According to HSE06@PBE, GeHfCl6 (space group R-3m) has a computed band gap E_g of 4.1 eV.
According to HSE03, the (11-20) surface of In4AlP3As2 (space group R3m) (6.2 Å film) has a computed band gap E_g of 1.0 eV.
At the PW91 level, the (100) surface of beta-MnO2 (space group P42/mnm) (4.5 Å film) (remark: not the ground state; doubtful: the gap is so narrow that the bands may be crossed or inverted) shows a computed band gap E_g of 0.1 eV. In experiments on bulk MnO2 (P42/mnm), the band gap is 0.26 eV (powder).
At the HSE06@PBE level, Pb6SeTe5 (space group P-3m1) shows a computed band gap E_g of 1.0 eV.
At the MS2 level, the hcp Ag(0001) surface (space group P63/mmc) (t_film = 11.8 Å) shows a computed band gap E_g of 0.0 eV. Experiment gives bulk Ag (Fm-3m) a band gap of 0 eV (a metal, no gap).
According to HSE06@PBE, the (11-20) surface of GaAlN2 (space group R3m) (6.3 Å film) has a computed band gap E_g of 3.1 eV.
At the DFT (PBEsol) level, the BaTe3(100) surface (space group P-421m) (t_film = 15.8 Å) shows a computed band gap E_g of 0.9 eV.
At the DFT (r2SCAN) level, the (100) surface of TaW2Si6 (space group C2/m) (11.9 Å film) shows a computed band gap E_g of 0.0 eV.
At the HSE06@PBE level, ordered Na0.5Li1.5CO3 (space group C2/m) shows a computed band gap E_g of 5.8 eV.
At the MS2 level, WRbKCl6 (space group F-43m) shows a computed band gap E_g of 0.0 eV.
According to DFT (r2SCAN), CaTiO2Te (space group P3m1) has a computed band gap E_g of 0.0 eV.
At the DFT (PBEsol) level, the (010) surface of MgV2O6 (space group C2/m) (5.2 Å film) shows a computed band gap E_g of 2.5 eV.
At the DFT (PBE) level, ferroelectric LiNbO3 (space group R3c) shows a computed band gap E_g of 3.5 eV. In the lab, it shows an optical gap of 3.78 eV (single crystal, indirect, non-reduced crystal, optical absorption).
According to HSE03, the GaAs(110) surface (t_film = 10.0 Å) has a computed band gap E_g of 1.2 eV. Experiment gives bulk GaAs (F-43m) a band gap of 1.43 eV (bulk).
At the DFT (PBEsol) level, the AuPd2(001) surface (space group Cmcm) (t_film = 4.0 Å) shows a computed band gap E_g of 0.0 eV.
At the DFT (PBE) level, β-Si3N4 shows a computed band gap E_g of 4.2 eV. As measured, Si3N4 (amorphous) has a band gap of 5.0 eV (stoichiometric).
According to DFT-LDA, the (010) surface of Pd2Pt4Ge3 (space group Amm2) (17.4 Å film) has a computed band gap E_g of 0.0 eV.
At the HSE06@PBE level, the (100) surface of CsO3Cl (space group Pmn21) (13.1 Å film) shows a computed band gap E_g of 6.6 eV.
According to vdW-DF-cx, CoH (space group Fm-3m) has a computed band gap E_g of 0.0 eV.
At the HSE06@PBE level, SnPbSSe (space group R3m) (remark: doubtful: the step to a band edge, which was taken from another method's bands, may not hold here) shows a computed band gap E_g of 0.0 eV.
At the PBE0@PBE level, the ordered LiTa0.5Nb0.5O3(11-20) surface (space group R-3) (t_film = 7.7 Å) shows a computed band gap E_g of 5.4 eV.
According to DFT (PBEsol), the MoTiC(11-20) surface (space group P3m1) (t_film = 6.0 Å) has a computed band gap E_g of 0.0 eV.
At the DFT (PBE) level, W3VTi6Si6 (space group P312) shows a computed band gap E_g of 0.0 eV.
At the DFT (PBE) level, the chalcostibite CuSbS2(100) surface (t_film = 9.0 Å) shows a computed band gap E_g of 0.3 eV. Experimentally, bulk CuSbS2 (Pnma) has a band gap of 1.5 eV (approximate).